When Be2Cu3Zn (space group P4/mmm, no. 123) is calculated with r2SCAN, the ρ_calc is 7.21 g/cm³, the energy relative to competing phases is 9 meV/atom, the cohesive energy (E_coh) is 3.57 eV/atom and the N(EF) is 0.24 per eV per atom.
In the lab, LaScO3 (Pnma) shows a band gap of 6.0 eV (onset of optical conductivity). We ran DD-r²SCANH with spin-orbit coupling on orthorhombic lanthanum scandium oxide and found that its calculated band gap Eg is 6.64 eV.
Measurements on LiBO2 (P21/c) find a formation enthalpy of -1032.2 kJ/mol, or -2.6745 eV/atom (298.15 K). When LiBO2 (space group Pna21) is calculated with r2SCAN, the formation energy per atom is -2.55 eV/atom.
We ran r2SCAN on B3Li4N3Se2 (space group R32, no. 155) and found that its shear modulus μ is 49 GPa and its elastic modulus is 113 GPa.